| crystal | symmetry | system | experiment | functional | result |
|---|---|---|---|---|---|
| Zn4S2TeSe | P-4m2 | (2+2) SL | - | PBE | mass density 4.764 g/cm^3; avg. NN distance rNN 2.436 Å; unit-cell parameter a 4.041 Å; c lattice constant 22.72 Å; mean separation ⟨d⟩ between selenium and its 4 closest neighbors 2.477 Å; mean separation ⟨d⟩ between tellurium and its 4 closest neighbors 2.615 Å |
| double perovskite Ba2ZnMoO6 | - | - | a = 8.103 Å | LDA | mass density 6.912 g/cm^3; avg. NN distance rNN 2.112 Å; unit-cell parameter a 7.996 Å; mean separation ⟨d⟩ between barium and its 12 closest neighbors 2.828 Å |
| fcc silver | - | - | density 10.5 g/cm³ (bulk), a = 4.1 Å (fcc, 298 K) | PBEsol | mass density 10.78 g/cm^3; unit-cell parameter a 4.051 Å; mean separation ⟨d⟩ between silver and its 12 closest neighbors 2.865 Å |
| PdPtSi2 | Pmn21 | 2 + 2 superlattice | - | PBEsol | mass density 10.08 g/cm^3; avg. NN distance rNN 2.427 Å; unit-cell parameter a 3.542 Å; unit cell dimension b 11.14 Å; c lattice constant 5.975 Å; mean separation ⟨d⟩ between palladium and its 10 closest neighbors 2.651 Å |